Experiment gives HfSi2 (Cmcm) a volume of 16.23 Å³/atom (diffraction). According to AM05, HfSi2 [Fddd] has a mean atomic volume of 15.6 Å³/atom.

At the CHGNet 0.3.0 (machine-learned potential) level, Ni2Ge [Pnma] (+1.5% biaxial strain in the (010) plane, other dimensions held) shows an E(ε) − E(0) of 4.371 meV atom⁻¹ and a direction-averaged in-plane stress σip (positive for tension) of 3.827 GPa.

At the MACE-MPA-0 (machine-learned potential) level, scandium gallium nitride (ScGaN2) [R-3m] (+1.5% uniaxial strain along [0001]) shows a mean atomic volume of 10.7 Å³/atom.

At the optB88-vdW level, CuGaSiO4 [Cc] (-1.5% biaxial strain in the (001) plane) shows an effective mass of electrons of 1.39 m₀.

According to CHGNet 0.3.0 (machine-learned potential), a sheet of Ge2SSe (+0.5% uniaxial strain in its plane, at right angles to a shortest lattice vector) (remark: doubtful: it relaxed to a cell whose proportions differ from the given one's by over 8%) has a lowest optical phonon frequency at Γ (imaginary shown as negative) of 63.21 cm⁻¹.

At the DFT-LDA level, TiCoCuPt [P4mm] (remark: doubtful) shows a DOS near EF (about ±0.2 eV) of 0.526 states/eV per atom and a mean magnitude of the group velocity on the Fermi surface of 2.212 10⁵ m/s.

According to PET-MAD-S 1.6 (machine-learned potential), zinc-blende SiGe [F-43m] has an incompressibility of 78 GPa.

According to PBE0@PBE, a sheet of ZrAsBr (remark: doubtful) has a CBM depth below vacuum of 2.76 eV.

At the HSE03 level, a sheet of W2HfS3Se3 (remark: doubtful) shows a CBM depth below vacuum of 5.25 eV.

Experimentally, unstrained FeSi (cubic FeSi (B20), P213) has a smallest direct gap of 0.07 eV (single crystal, 7 K, spectroscopic ellipsometry). According to GGA-PBE, epsilon-FeSi (-1% biaxial strain in the (111) plane) (remark: doubtful: the gap is so narrow that the bands may be crossed or inverted) has a calculated lowest direct bandgap of 0.151 eV.

When unstrained ZrO2 (tetragonal, P42/nmc) is measured, the band gap is 5.8 eV. At the HSE06 hybrid DFT level, ZrO2 [P42/nmc] (-2.4% biaxial strain in the (001) plane) shows a calculated band gap Eg of 5.95 eV.

At the MACE-MPA-0+D3(BJ) (machine-learned potential) level, hafnium nickel germanide (HfNiGe) [F-43m] (remark: without LO-TO splitting) shows an ω_max(Γ) of 232 cm⁻¹.

According to DFT-LDA, Sc2B3N5 [C2] has a calculated band gap Eg of 1.69 eV.

At the SevenNet-l3i5 (machine-learned potential) level, GeTiO4 [P312] shows a mean atomic volume of 22.3 Å³/atom.

At the GGA-PBE level, AgInOS [P3m1] (at 2 GPa) shows a mean atomic volume of 19.6 Å³/atom.

At the GGA-PBE level, Na5CoSO2 [P4/mmm] (-1% biaxial strain in the (001) plane) (remark: without LO-TO splitting) shows an ω_max(Γ) of 726 cm⁻¹.

According to PBE+D3(BJ), TaHfS2Se2 [P3m1] (on the lattice of TaMoS2Se2) has a DOS near EF (about ±0.2 eV) of 0.554 states/eV per atom.

According to MACE-MPA-0 (machine-learned potential), cadmium zinc oxide (CdZnO2) [R3m] has a mean atomic volume of 14.6 Å³/atom.

At the GGA-PBE level, tin carbide (Sn2C) [P-3m1] shows a DOS near EF (about ±0.2 eV) of 0.545 states/eV per atom.

At the SevenNet-l3i5 (machine-learned potential) level, SnSiO4 [Cmmm] shows a lowest optical phonon frequency at Γ (imaginary shown as negative) of 145.8 cm⁻¹.

According to HSE06@PBE, Al8Se7S [Pm] has a calculated band gap Eg of 1.88 eV.

According to GGA-PBEsol, Re2S3Te [P3m1] (remark: doubtful: it includes the strain energy of another functional's geometry) has a formation energy of -0.22 eV per atom.

According to GGA-PBEsol, SnGeSeTe [R3m] (-3% biaxial strain in the (0001) plane) has an E(ε) − E(0) of 13.89 meV atom⁻¹ and a direction-averaged in-plane stress σip (positive for tension) of -2.818 GPa.

At the GGA-PBE level, NbMoN2 [P3m1] (remark: doubtful: it includes the strain energy of another functional's geometry) shows a formation energy of -0.44 eV per atom.